When Ti (P63/mmc) is measured, the volume is 17.66 Å³/atom (diffraction). Within r2SCAN, alpha-Ti is found to have a volume of 17 Å³ per atom. When ZnTe (P63mc) is measured, the volume is 27.59 Å³/atom (diffraction). hexagonal ZnTe (space group P63mc, no. 186) was studied in LDA, where its volume equals 27 Å³ per atom. Within PBE, Hg1 O2 Pb1 (space group R-3m, no. 166) is found to have a volume of 22 Å³ per atom. Within PBEsol, C2 Ca1 Cd1 O6 (space group R-3, no. 148) is found to have a volume of 12 Å³ per atom. InCu2Sb (space group P-6m2) was studied in PET-MAD-S 1.6 (machine-learned potential), where its volume equals 19 Å³ per atom. In experiments on Li3 Sb1 (Fm-3m), the volume is 17.64 Å³/atom (diffraction). Li3 Sb1 (space group Fm-3m, no. 225) was studied in CHGNet 0.3.0 (machine-learned potential), where its volume equals 18 Å³ per atom. TiTaVAl5 (space group P4/mmm) was studied in r2SCAN, where its volume equals 15 Å³ per atom. Within PBE, zinc-blende AlP is found to have a volume of 21 Å³ per atom. Within PBEsol, Al1 C1 Hf1 N1 (space group R3m, no. 160) is found to have a volume of 11 Å³ per atom. In the lab, unstrained PbSe (Fm-3m) shows a volume of 28.45 Å³/atom (120 K, diffraction). Within PBEsol, rock-salt PbSe (uniaxially strained by -3% along [001]) is found to have a volume of 28 Å³ per atom. In the lab, AuZn (Pm-3m) shows a volume of 16.23 Å³/atom (diffraction). Within AM05, B2 AuZn is found to have a volume of 15 Å³ per atom. Within PBEsol, Mg1 Pb1 Se2 (space group P4/mmm, no. 123) is found to have a volume of 25 Å³ per atom.